DFT results

compound	symmetry	experiment	functional	V/N [Å3/atom]
K3RbCl8F4	I4/mmm	-	DFT-r2SCAN	24.9
Mo2S3Se	P1	-	r2SCAN+D3(BJ)	18.5
BaSr3Ge2As4	P21	-	DFT-r2SCAN	28.9
Nb2TaW6	C2/m	-	DFT-PBEsol	16.2
TaS2	Cm	TaS2 (Fmm2): volume 35.06 Å³/atom (diffraction)	r2SCAN+D3(BJ)	19.2
Mg4ZrZn5	P4/mmm	-	PET-OMat-S (machine-learned potential)	18.0
ordered In0.5Al0.5Ag3	P4/mmm	-	PET-MAD-S 1.6 (machine-learned potential)	17.6
GaSF	R3m	-	r2SCAN+D3(BJ)	19.0